Formula	Symmetry	System	Theory	Remark	Result	experimental value
Ge1 O4 Si1	I4₁md	(110) surface, d_slab = 8.6 Å	rigid-ion Morse (force field)	-	surface formation energy 1.87 J/m²	-
thortveitite-type yttrium disilicate	-	Al dopant on a Si site, sublattice concentration 1/6	DFT-PBE	-	total magnetic moment per cell 1 Bohr magnetons; maximum local spin moment 0.320 Bohr magnetons	-
TiSTe	-	neutral Ti vacancy in a sheet, under +3% of biaxial strain in its plane, 36-atom cell	HSE03	doubtful	ionization energy 5.83 eV	-
Ge2 Ni1 Pd1	Pmc2₁	(010) surface, d_slab = 11.9 Å	DFT-PBE	-	electronic DOS in a window of about ±0.2 eV centered on the Fermi energy 0.445 states/eV per atom	-
niobium gallium carbide MAX phase	P6₃/mmc	B dopant on a C site, sublattice concentration 1/8	DFT-PBE	-	electronic DOS in a window of about ±0.4 eV centered on the Fermi energy 0.407 states/eV per atom	-
Ge1 O7 Si1 Y2	Cm	-	vdW-DF-cx	-	electron band mass 0.48 m₀	-
Ge2 Ni2 Sr1	I4/mmm	-	PET-OMat-S (machine-learned potential)	-	heat of formation -0.51 eV/atom	-
Ca1 O2 Zn1	P3m1	neutral interstitial Zn, cell size N_atoms = 36	DFT-PBEsol	-	calculated widest DOS gap near the Fermi level E_F 1.167 eV; calculated electronic gap between occupied and empty levels 1.167 eV	-
Mo1 Se1 Te1	R3m	-	PET-OMAD-S+D3(BJ) (machine-learned potential)	-	C44 25.69 GPa; Poisson's ratio from the Hill-averaged bulk and shear moduli 0.255	-
Si (silicon)	-	-	DFT (r2SCAN)	-	calculated band-gap energy 0.79 eV	band gap = 1.1 eV (bulk)
HfNbZr2Ti2N6	Amm2	-	DFT (r2SCAN)	-	calculated band-gap energy 0.00 eV	-
Mo1 S2 Te2 W1	Cm	-	hybrid DFT (HSE06)	-	calculated band-gap energy 0.90 eV	-
ScAlSe3	P3m1	sheet, 1 layer	DFT (LDA)	-	heat of formation -1.23 eV/atom	-
Al1 Ga2 Sb3	C222₁	Mg dopant on a Ga site (site 1 of 2), with 25% magnesium	DFT (r2SCAN)	-	length of lattice vector a 6.149 Å; b-axis lattice constant 18.86 Å; length of lattice vector c 6.164 Å; avg. dopant–NN distance (4 neighbors) 2.773 Å; change in cell volume per atom 2.493 %	-
K1 S2 Y1	R3̄m	-	r2SCAN+D3(BJ)	-	calculated band-gap energy 2.71 eV	K1 S2 Y1 (R-3m): band gap = 4.01 eV (doped, band edge in photoluminescence excitation)
ScS	-	(001) film, about 8 Å thick	DFT-PBEsol	-	length of lattice vector a 3.637 Å; average distance from each atom to its closest neighbor 2.492 Å; vertical distance between the top and bottom atoms 5.495 Å	-
Cd1 Hg1 S2	Cm	-2.4% biaxial strain in the (101̄0) plane	DFT-PBEsol	-	length of lattice vector a 7.389 Å; b-axis lattice constant 4.050 Å; length of lattice vector c 6.588 Å	-
Re1 Sb4	P1̄	-	PET-OMAD-S (machine-learned potential)	-	G_VRH 36.06 GPa; VRH Young's modulus 94.08 GPa	-
ZrTiN	Pmn21	(100) surface, 7.8 Å film	DFT-PBE	-	electronic DOS in a window of about ±0.2 eV centered on the Fermi energy 0.809 states/eV per atom	-
Ge1 O2 Sn1	P4/nmm	neutral Sn antisite on the Ge site, cell size N_atoms = 32	rev-vdW-DF2	-	calculated widest DOS gap near the Fermi level E_F 0.713 eV; calculated electronic gap between occupied and empty levels 0.713 eV	-
YNiSb	F-43m	-	DFT-PBE	-	G_VRH 55.77 GPa; VRH Young's modulus 138.8 GPa; C11 185.0 GPa; C12 43.48 GPa; C44 47.53 GPa; Poisson's ratio from the Hill-averaged bulk and shear moduli 0.245	-
W3SiGe5	Fmm2	(010) surface, 7.1 Å film	DFT-PBE	-	average distance from each atom to its closest neighbor 2.569 Å; height difference between the highest and lowest nuclei in the film 5.068 Å; shortest interatomic distance d_min 2.497 Å	-
K1 Li1 Nb2 O6	R3	-	DFT-PBEsol	doubtful	hole eff. mass (directional harmonic avg.) 2.402 m₀	-
Sc2B2S5O	C2	-	DFT (r2SCAN)	-	V/N 17.4 Å³/atom	-
MgCdS2	P3m1	(11-20) surface, 8.2 Å film	PBE0@PBE	-	ionization energy 7.43 eV	-
Cd1 S2 Zn1	P3m1	neutral S vacancy (next to 1 Cd and 3 Zn), cell size N_atoms = 32	vdW-DF-cx	-	calculated widest DOS gap near the Fermi level E_F 1.331 eV; calculated electronic gap between occupied and empty levels 1.331 eV	-
Ga5P2Sb3	Imm2	-	PET-MAD-S 1.6 (machine-learned potential)	-	V/N 25.1 Å³/atom	-
GaAlBAs3	C2221	Hg substituting for B, 1 in 4	DFT (r2SCAN)	doubtful: it includes the strain energy of another functional's geometry	substitution energy E_sub 1.05 eV	-
Al4 As4 In1 Sb1	Imm2	-	HSE06@PBE	-	calculated widest DOS gap near the Fermi level E_F 1.608 eV; calculated electronic gap between occupied and empty levels 1.608 eV	-
In2GaAlN4	Cm	(010) surface, 6.7 Å film	BLYP	doubtful: it includes the strain energy of another functional's geometry	surface formation energy 1.27 J/m²	-
C5 Ge1 Si5 Sn1	R3	B dopant on a Si site (site 2 of 3), sublattice concentration 1/10	DFT (LDA)	doubtful: it includes the strain energy of another functional's geometry	substitution energy E_sub 1.37 eV	-
SnO	Pmn21	sheet, 1 layer	DFT (LDA)	doubtful	electron band mass 0.41 m₀	-